With OFR2, we obtain for CoPt6In (P4/mmm) (+1% biaxial strain in the (001) plane) (remark: not the ground state) a mean atomic volume of 15.2 Å^3/atom.
Calculations on Ag3CuRu2 (Amm2) (-0.75% biaxial strain in the (001) plane) with GGA-PBEsol yield a mean atomic volume of 14.7 Å^3/atom.
Calculations on OSr (P63/mmc) with r²SCAN yield a mean atomic volume of 20.4 Å^3/atom. Experimentally, OSr (Fm-3m) has a volume of 17.18 Å³/atom (diffraction).
Calculations on AlCHf2 MAX phase (P63/mmc) with N12 yield a mean atomic volume of 16.1 Å^3/atom.
With GGA-PBEsol, we obtain for AgPd2Sn (Pmmm) a mean atomic volume of 16.4 Å^3/atom.
With GGA-PBEsol, we obtain for Al4Co2Cu (R-3m) a mean atomic volume of 12.9 Å^3/atom.
Calculations on Co3Mo2Si4 (Imm2) with r²SCAN yield a mean atomic volume of 13.5 Å^3/atom.
Calculations on Au2GeSe3 (Cm) with r²SCAN yield a mean atomic volume of 25.7 Å^3/atom.
Calculations on Cd5MgSe6 (P-62m) with r²SCAN yield a mean atomic volume of 27.2 Å^3/atom.
Calculations on PbSnTe2 (P-1) with r2SCAN+rVV10 yield a mean atomic volume of 32.9 Å^3/atom.
Calculations on Pt2Rh3 (R-3m) with SevenNet-l3i5 (machine-learned potential) yield a mean atomic volume of 14.8 Å^3/atom.
Calculations on GeSn2Zn3O6 (P4mm) with rev-vdW-DF2 yield a mean atomic volume of 15.2 Å^3/atom.
Calculations on ScCoTiSi2 (C2/m) (+3% biaxial strain in the (100) plane) with PET-OMat-S (machine-learned potential) yield a mean atomic volume of 15.5 Å^3/atom.
Calculations on Al3FeGa3Zn2 (P-62m) with MACE-MPA-0 (machine-learned potential) yield a mean atomic volume of 15.1 Å^3/atom.
Calculations on CSi13 (I-4m2) with PET-OMat-S (machine-learned potential) yield a mean atomic volume of 18.8 Å^3/atom.
With GGA-PBEsol, we obtain for Cd3MnS3Se (Amm2) (-1% equibiaxial strain in (001)) a mean atomic volume of 24.4 Å^3/atom.